First-principles data

evGW0@r²SCAN gives AgBSe2 [Cc] (pressure: 4 GPa) a computed VBM–CBM gap of 1.40 eV.
PBEsol gives ScSbO4 [Cmmm] (+1.6% uniaxial strain along [010]) a computed VBM–CBM gap of 1.56 eV.
HSE06 gives Ca2Co3FeP2Si2 [C2] (+2.4% equibiaxial strain in (001)) a computed VBM–CBM gap of 0.00 eV.
HSE06 predicts that N2NbTiZr2 [Amm2] has a computed VBM–CBM gap of 0.00 eV.
HSE06 predicts that GaIn2P3 [I-4m2] has a computed VBM–CBM gap of 1.63 eV.
HSE06 predicts that Cl5CrLi2O [Cm] has a computed VBM–CBM gap of 2.63 eV.
HSE03 gives ordered Ni4Sn0.5Ge0.5 [C2/m] (cell parameters taken from Pd8SnGe) a computed VBM–CBM gap of 0.00 eV.
PBEsol0 predicts that Pt2Sb2ScY [P-4m2] has a computed VBM–CBM gap of 1.61 eV.
HSE06 gives Sr2BiBr [R-3m] a computed VBM–CBM gap of 1.17 eV.
vdW-DF3-opt1 gives CSi7 [R3] a computed VBM–CBM gap of 0.00 eV.
HSEsol+SOC predicts that InPt7 [Fm-3m] has a computed VBM–CBM gap of 0.00 eV.
HSE06 gives InLiO2 [I-42d] a computed VBM–CBM gap of 3.11 eV. In experiments on InLiO2 (I41/amd), the optical gap is 4.0 eV (from a Tauc plot, at an unstated temperature, by diffuse reflectance, on a powder).
HSE06 predicts that CsI3Pb [R-3c] has a computed VBM–CBM gap of 2.26 eV.
DD-RSH-CAM predicts that Sb4S5 [P21] has a computed VBM–CBM gap of 2.27 eV.
r²SCAN+SOC predicts that CN2Ta2V4 [C2] (cell parameters taken from Ta2Nb4CN2) has a computed VBM–CBM gap of 0.00 eV.
DSH predicts that O3S [Pnna] has a computed VBM–CBM gap of 5.85 eV.
PBEsol predicts that BGaInP3 [P63mc] (-3% equibiaxial strain in (0001)) has a computed VBM–CBM gap of 0.00 eV.
HSE06+D3(BJ) gives Sc2C [P-3m1] a computed VBM–CBM gap of 0.00 eV.
LDA (VWN) gives B2NP [P-4m2] (+1% [001] uniaxial strain) a computed VBM–CBM gap of 0.51 eV.
HSE06 predicts that ordered CuGaSe1.5S0.5 [C2] (pressure: 4 GPa) has a computed VBM–CBM gap of 1.77 eV. In the lab, CuGaSe1.5S0.5 (alloy, I-42d) at ambient pressure shows an optical gap of 1.67 eV (absorption).
HSE06 gives BiIn4N2P [P3m1] a computed VBM–CBM gap of 0.00 eV.
HSE06 gives GeHg2Te4 [I-4] a computed VBM–CBM gap of 0.83 eV. Measurements on it find a band gap of 0.4 eV (polycrystal, Goldsmid-Sharp estimate from the measured Seebeck maximum).
SCAN0 gives AuGaLiSc [F-43m] a computed VBM–CBM gap of 1.47 eV.
HISS gives As4BeGe2Zn [I-4] a computed VBM–CBM gap of 1.69 eV.
HSE12s predicts that Al2GaTi3 [Cmmm] has a computed VBM–CBM gap of 0.00 eV.
LDA predicts that AlB2N3 [I-4m2] (pressure: 3 GPa) has a computed VBM–CBM gap of 3.17 eV.
HSEsol predicts that AuIn2Zn [P63/mmc] (remark: doubtful: it relaxed to a cell whose proportions differ from the given one's by over 8%) has a computed VBM–CBM gap of 0.00 eV.
r²SCAN+rVV10 predicts that As3AuO8 [C2/m] has a computed VBM–CBM gap of 1.00 eV.
r²SCAN+SOC predicts that ordered InAs0.25Sb0.75 [P3m1] has a computed VBM–CBM gap of 0.00 eV.
PBEsol+SOC gives MoS3SeV [P3m1] a computed VBM–CBM gap of 0.00 eV.
DD-RSH-CAM predicts that Cs6OSTe [P3m1] has a computed VBM–CBM gap of 3.63 eV.
HSE06 predicts that ordered Rb0.5K0.5CdSb [P-3m1] has a computed VBM–CBM gap of 0.74 eV.